DFT results

[B3LYP] B1 lead sulfide, (001) biaxial strain, ε = +2.4%: computed band-gap energy = 1.58 eV; vs measured: unstrained PbS (NaCl type, Fm-3m): band gap 0.42 eV
[PBE+D3] AlIn2P3 [I-4m2]: computed band-gap energy = 1.20 eV
[HSE06] ZnTe [F-43m], +3% uniaxial strain along [111]: computed band-gap energy = 2.08 eV; vs measured: unstrained ZnTe (zincblende, F-43m): band gap 2.3 eV
[GW (G₀W₀@PBEsol)] NaCl-type barium selenide, at a pressure of 2 GPa: computed band-gap energy = 2.96 eV; vs measured: BaSe (NaCl type, Fm-3m) at ambient pressure: band gap 3.42 eV (single crystal, 2 K, indirect, X conduction band to Γ valence band)
[PBE+D3(BJ)] sphalerite (zinc sulfide), +1% [111] uniaxial strain, lateral dimensions fixed: computed band-gap energy = 2.11 eV; vs measured: unstrained ZnS (F-43m): band gap 3.7 eV (295 K, optical transmission)
[LDA] Al2InN3 [I-4m2], with the lattice vectors of GaAl2N3: computed band-gap energy = 2.49 eV
[GFN1-xTB (tight binding)] zinc-blende boron phosphide [F-43m], +2.4% [111] uniaxial strain, lateral dimensions fixed: computed band-gap energy = 2.05 eV; vs measured: unstrained BP (F-43m): band gap 2.0 eV (298 K)
[WC] rock-salt calcium sulfide [Fm-3m], -1% uniaxial deformation along [001]: computed band-gap energy = 2.12 eV; vs measured: unstrained CaS (Fm-3m): band gap 4.4 eV
[LDA] Ti2CGe MAX phase [P63/mmc], at 12 GPa: computed band-gap energy = 0.00 eV; vs measured: Ti2CGe (P63/mmc) at ambient pressure: band gap 0 eV (a metal, no gap)
[GFN1-xTB (tight binding)] cubic BAs [F-43m], +2.4% uniaxial strain along [111]: computed band-gap energy = 1.20 eV; vs measured: unstrained BAs (cubic (zinc blende), F-43m): band gap 1.82 eV (single crystal, 300 K, UV-visible absorption)
[GW (G₀W₀@PBE)] LiBaF3 [Pm-3m]: computed band-gap energy = 9.91 eV; vs measured: band gap 9.8 eV
[PBE0] Zn4Li4PN3 [P-43m]: computed band-gap energy = 1.66 eV
[PBE] B3 zinc oxide, (001) biaxial strain, ε = +0.75%: computed band-gap energy = 0.82 eV; vs measured: unstrained ZnO (zinc blende, F-43m): band gap 3.27 eV
[HSE06] Ga3InP4 [P-4m2], with the lattice vectors of InGa3As4: computed band-gap energy = 1.23 eV
[PBE0@PBE] BGaAl2N4 [I-4]: computed band-gap energy = 4.98 eV
[PBEsol] CuAu-ordered AlGaN2 [P-4m2], (001) biaxial strain, ε = +1.6%: computed band-gap energy = 2.74 eV